w-BN [P6₃mc], uniaxial ε_[11-20] = +3%, ε⊥ = 0 by PBEsol => static relative permittivity 7.0 [experiment: unstrained BN (phase not stated): static permittivity 7.1 (298 K, from infrared measurement)]
hexagonal MgIn₂GeO₆ [P-6m2], 2 GPa by LDA => V/N 11.4 A^3/atom
tetragonal ordered Hg₀.₂Zn₀.₈S [I-4m2] by PBEsol (remark: doubtful: it includes the strain energy of another functional's geometry) => formation enthalpy -0.70 eV per atom
Hf5Al2C3 [R-3m], -3.6% biaxial strain in the (0001) plane by PBE => lattice parameter a 3.166 Å, cell length c 52.09 Å, calculated density 10.83 g/cm^3, nearest-neighbor distance averaged over all atoms 2.379 Å, shortest C nearest-neighbour distance 2.196 Å, longest C–neighbour distance in the first coordination sphere 2.306 Å
orthorhombic FeCoPdNi [Pmmm] by PBEsol => net magnetization 1.37 μB/atom [experiment: FeCoPdNi (alloy, Fm-3m): saturation moment per atom 1.453 μB (50 K, isothermal magnetization)]
monoclinic TiGeSi₄N₈ [Pm] by PBEsol => calculated density 3.621 g/cm^3, nearest-neighbor distance averaged over all atoms 1.753 Å, lattice parameter a 7.771 Å, unit-cell edge length b 2.975 Å, cell length c 7.813 Å, β (conventional cell) 118.9 deg
trigonal Y₂O₂Se [P-3m1], uniaxially strained by +1% along [0001] by PBE => electron effective mass 0.64 m_0
monoclinic ordered WTaS₀.₅Te₃.₅ [Cm] by PBE (remark: doubtful: it includes the strain energy of another functional's geometry) => formation enthalpy -0.23 eV per atom
orthorhombic ordered Ta₀.₅Nb₀.₅WO₄ [Cmm2], under biaxial strain of -2% in the (010) plane by r2SCAN => density of states within about 0.4 eV of the Fermi energy 0.324 states/eV per atom, energy relative to the unstrained structure 21.18 meV atom⁻¹, average in-plane normal stress (+ tensile, − compressive) -15.04 GPa
tetragonal MnP₄ [I4/mmm], initial structure: I4/mmm by PET-OMat-S (machine-learned potential) (remark: not the ground state; without LO-TO splitting) => highest Γ-point phonon frequency 450 1/cm
trigonal Cs₄WTeO₆ [P3], [1-100]–[11-20] shear strain: +4.5% by PET-OMAD-S (machine-learned potential) => energy relative to the unstrained structure 0.574 meV atom⁻¹, tangential stress 0.202 GPa
orthorhombic Mn₂SnS₄ [Cmmm] by PET-OMat-S (machine-learned potential) => V/N 20.2 A^3/atom
tetragonal Cs₃BrI₂ [I4/mmm] by SevenNet-l3i5 (machine-learned potential) => c44 0.84 GPa
tetragonal ordered Ge₀.₅Si₀.₅O₂ [P-42₁m] by PBEsol => lattice parameter a 4.319 Å, cell length c 5.596 Å, calculated density 5.240 g/cm^3, nearest-neighbor distance averaged over all atoms 1.801 Å
cubic Cs₃Sb [Fm-3m], 2 GPa by LDA => lowest q = 0 optical phonon frequency ν_opt (minus sign if imaginary) 62.73 1/cm
WC-type TaC [P-6m2] by PET-OMat-S (machine-learned potential) => c44 77.53 GPa, Voigt-Reuss-Hill Poisson ratio ν_VRH 0.299, speed of sound (longitudinal, polycrystalline) 5.663 km s⁻¹, polycrystalline transverse sound velocity 3.030 km s⁻¹, Debye characteristic temperature from elastic data 445.0 K [experiment: TaC (Fm-3m): Poisson's ratio 0.24 (298 K); TaC (NaCl type, Fm-3m): Debye temperature 572 K (from elastic constants)]
cubic BaCl₂ [Fm-3m] by PBEsol => calculated density 3.670 g/cm^3, nearest-neighbor distance averaged over all atoms 3.128 Å, lattice parameter a 7.223 Å, avg. NN distance at the Ba site (8 neighbors) 3.128 Å [experiment: a = 7.34 Å (fluorite); BaCl2 (Pnma): density 3.89 g/cm³ (298 K)]
cubic ordered Mg₀.₇₅Cd₀.₂₅O [Pm-3m], cell parameters taken from Mg₃ZnO₄ by PBE => lowest q = 0 optical phonon frequency ν_opt (minus sign if imaginary) 132.3 1/cm
rhombohedral LiGaF₄ [R-3m] by PBE => formation enthalpy -2.53 eV per atom
cubic MgO₂ [Pa-3], under biaxial strain of -0.5% in the (110) plane by LDA => lowest q = 0 optical phonon frequency ν_opt (minus sign if imaginary) 218.9 1/cm, relative permittivity εr (electronic contribution, averaged over directions) 3.013, static refractive index n(0) averaged over directions 1.736
SbPbPCl, nanosheet by PBEsol => calculated electronic band gap 0.00 eV
calcite CaCO₃ [R-3c] by r2SCAN+rVV10 => electron effective mass 1.72 m_0
orthorhombic ordered CdSe₀.₅S₀.₅ [Pmn2₁], under biaxial strain of +1.5% in the (001) plane by HSE06@PBE => calculated electronic band gap 1.46 eV
monoclinic ordered GeS₁.₂₅Se₀.₇₅ [Cm] by PBE (remark: doubtful) => density of states within about 0.4 eV of the Fermi energy 0.243 states/eV per atom